When ordered Mg1.5Zn0.5Au (P4/mmm) is calculated with PBEsol, the volume is 17.3 A^3/atom.

When LaMg3 (P6_3/mmc) is calculated with PBEsol, the volume is 26.6 A^3/atom. Experimentally, LaMg3 (Fm-3m) has a volume of 26.29 Å³/atom (diffraction).

When InNbTa (I4mm) is calculated with r2SCAN, the volume is 19.2 A^3/atom.

When Ni2CuSb (Fm-3m) is calculated with PBEsol, the volume is 12.8 A^3/atom.

When Ir4Ni (R-3m) is calculated with r²SCAN+rVV10, the volume is 13.5 A^3/atom.

We ran r2SCAN on Pb4CdTe5 (C2/m) and found that its volume is 33.4 A^3/atom.

When Ag4Cu (C2/m) is calculated with r2SCAN, the volume is 16.1 A^3/atom.

We ran r²SCAN+rVV10 on Pb2Se3Sn2Te (Amm2) and found that its volume is 28.6 A^3/atom.

We ran r2SCAN on O3TiZn (Cmc2_1) and found that its volume is 10.5 A^3/atom.

When AgNiPt4 (P4/mmm) is calculated with r2SCAN, the volume is 14.8 A^3/atom.

When Cu2Ni3Ru2 (R-3m) is calculated with MACE-MPA-0 (machine-learned potential), the volume is 12.3 A^3/atom.

We ran PBEsol on Ag2InZr (Fm-3m) and found that its volume is 18.8 A^3/atom.

When Ba2La2Si3Ge (Cm) is calculated with PBEsol, the volume is 28.1 A^3/atom.

When CdIn3Ir2Sr4 (Cm) is calculated with MACE-MPA-0 (machine-learned potential), the volume is 29.4 A^3/atom.

When Br4Cs2F2Ru (I4/mmm) is calculated with r2SCAN, the volume is 32.7 A^3/atom.

When OSrTeZn (Cmc2_1) is calculated with MACE-MPA-0+D3(BJ) (machine-learned potential), the volume is 23.0 A^3/atom.